Crystal  Symmetry  System  Functional  Volume [Å³ per atom]  measured
tetragonal Hg3 Se4 Zn1  I-42m  -  MS-B86bl  28.1  -
tetragonal B1 Mn2  I4/mcm  -  BLYP  9.1  volume 9.29 Å³/atom (diffraction)
trigonal Ag2 Br6 Th1  P-31m  -  optB88-vdW  30.7  -
trigonal Al1 In5 P4 Sb2  P3m1  -0.75% uniaxial strain along [1-100]  r²SCAN  27.7  -
rhombohedral Cd1 Hg3 Te4  R3m  -  r²SCAN+D4  35.0  -
monoclinic Al3 As2 Bi2 Ga1  Cm  -  HSE  27.1  -
tetragonal Sc1 Zr4  I4/m  -  PET-OMat-S (machine-learned potential)  23.2  -
LiSrP  P4/nmm  -  GGA-PBEsol  21.1  -